Computed values

Formula  Space group  Method  Result  lab value
orthorhombic MoVHf₂N₂  Amm2, orthorhombic  r2SCAN+rVV10  theoretical band gap 0.00 eV  -
triclinic C₁₈H₁₀O₄  P1̄, triclinic  r2SCAN+D3(BJ)  volume 9.8 Å³/atom  volume = 10.14 Å³/atom (173 K, diffraction)